When CaCo2Si2N (I4/mmm) is calculated with MACE-MPA-0 (machine-learned potential), the mean atomic volume is 13.5 A^3/atom.

We ran rVV10 on 1T-hafnium diselenide (P-3m1) (+1.6% [1-100] uniaxial strain) and found that its mean atomic volume is 26.0 A^3/atom.

When ordered In0.5Al0.5Se (C2/c) is calculated with SG4, the mean atomic volume is 24.1 A^3/atom.

When Zn2CdS2Se (P3m1) is calculated with PET-MAD-S 1.6 (machine-learned potential), the mean atomic volume is 18.3 A^3/atom.

When HfCo2Ag (P4/mmm) is calculated with PET-OMat-S (machine-learned potential), the mean atomic volume is 14.4 A^3/atom.

We ran SCAN on SnSiGe2 (P-4m2) (-0.75% biaxial strain in the (001) plane) and found that its mean atomic volume is 24.5 A^3/atom.

We ran r2SCAN on LaPd2Cd (R-3m) and found that its mean atomic volume is 22.1 A^3/atom.

When LaSr4 (R-3m) is calculated with OFR2, the mean atomic volume is 48.8 A^3/atom.

We ran r2SCAN+SOC on HfMoSi2C4 (P3m1) (-1% isotropic strain within the (0001) plane) and found that its mean atomic volume is 12.1 A^3/atom.

When CuF2 (Cmce) is calculated with r2SCAN+D3(BJ), the mean atomic volume is 11.2 A^3/atom. In experiments on CuF2 (P21/c), the volume is 11.57 Å³/atom (diffraction).

When MgHg2SSe2 (Cmc21) is calculated with PET-MAD-S 1.6 (machine-learned potential), the mean atomic volume is 27.3 A^3/atom.

When Sc3SiTe2 (Immm) is calculated with N12, the mean atomic volume is 22.3 A^3/atom.

We ran PET-MAD-S 1.6 (machine-learned potential) on PdBr4 (I41md) and found that its mean atomic volume is 27.3 A^3/atom.

When Sc3ZrAs2 (P-4m2) is calculated with LDA, the mean atomic volume is 18.8 A^3/atom.

We ran PET-OMat-S (machine-learned potential) on Be2Ge2P3As (C2) and found that its mean atomic volume is 18.3 A^3/atom.

When RbLiCdTe2 (I-4m2) is calculated with PBEsol, the mean atomic volume is 31.3 A^3/atom.

When AlBAs2 (P-4m2) (-1% biaxial strain in the (100) plane) is calculated with PET-OMAD-S (machine-learned potential), the mean atomic volume is 17.7 A^3/atom.

We ran r2SCAN on zinc zirconate (R3c) and found that its mean atomic volume is 11.7 A^3/atom.

We ran MACE-MPA-0 (machine-learned potential) on SrNiAuZn2 (Cmcm) and found that its mean atomic volume is 20.1 A^3/atom.

When Zr3Sn (Cmcm) is calculated with PET-OMat-S (machine-learned potential), the mean atomic volume is 22.4 A^3/atom. Experiment gives Zr3Sn (Pm-3n) a volume of 22.31 Å³/atom (diffraction).

We ran r2SCAN on ordered Sc0.5Al0.5N (R3m) (-2% isotropic strain within the (11-20) plane) and found that its mean atomic volume is 12.2 A^3/atom.

We ran PBEsol on CdZn3S3Se (Pmm2) and found that its mean atomic volume is 21.3 A^3/atom.

When MgTiGa2 (P4/mmm) (-0.8% [001] uniaxial strain) is calculated with LDA, the mean atomic volume is 15.5 A^3/atom.

We ran r2SCAN+rVV10 on 1T-PtS2 (P-3m1) and found that its mean atomic volume is 18.7 A^3/atom. Measurements on it find a volume of 18.26 Å³/atom (diffraction).

When Cs2Na2MgZnO4 (C2) is calculated with r2SCAN, the mean atomic volume is 16.6 A^3/atom.

When LaCo2B2 (I4/mmm) (-3% isotropic strain within the (001) plane) is calculated with HSE06, the mean atomic volume is 12.5 A^3/atom.

We ran PET-OMat-S (machine-learned potential) on KTlTeSe4 (Cm) and found that its mean atomic volume is 31.2 A^3/atom.

We ran LDA on potassium aluminate (P63/mmc) and found that its mean atomic volume is 10.7 A^3/atom. As measured, KAlO2 (Pbca) has a volume of 14.35 Å³/atom (diffraction).

When NaCeOsH6 (F-43m) (external pressure of 8 GPa) is calculated with r2SCAN, the mean atomic volume is 9.6 A^3/atom.

We ran PBEsol on BaSn3Te4 (Pm-3m) and found that its mean atomic volume is 34.1 A^3/atom.

We ran r2SCAN on ordered In0.2Ga0.8Sb (R3m) and found that its mean atomic volume is 30.1 A^3/atom.

We ran r2SCAN on Ca5Cd (P4/mmm) and found that its mean atomic volume is 38.0 A^3/atom.